MgAlPO5 (P21/c), +1.12% shear deformation between [010] and [001]; PBEsol (remark: without LO-TO splitting); top zone-centre optical mode 1155 cm⁻¹
SnGeO4 (Cmmm), +1.5% uniaxial strain along [001]; rigid-ion Morse (force field) (remark: without LO-TO splitting); top zone-centre optical mode 914 cm⁻¹
wurtzite ZnO, +1.2% [0001] uniaxial strain; PBE (remark: without LO-TO splitting); top zone-centre optical mode 508 cm⁻¹ [measured: unstrained ZnO (P63mc): highest zone-centre phonon 551.7 cm⁻¹ (single crystal, 10 K, inelastic neutron scattering)]
Sn2SeS3, sheet, biaxially strained in plane by +3%; PBE (remark: without LO-TO splitting); top zone-centre optical mode 308 cm⁻¹
rock-salt CdTe (Fm-3m); PBEsol (remark: without LO-TO splitting); top zone-centre optical mode 90 cm⁻¹ [measured: CdTe (F-43m): highest zone-centre phonon 141 cm⁻¹ (Raman scattering)]
ilmenite NaSbO3 (R-3); PBE (remark: without LO-TO splitting); top zone-centre optical mode 621 cm⁻¹
BeSO4 (F-43m); r2SCAN (remark: without LO-TO splitting); top zone-centre optical mode 1207 cm⁻¹
Al3InP4 (P-43m); SevenNet-l3i5 (machine-learned potential) (remark: without LO-TO splitting); top zone-centre optical mode 392 cm⁻¹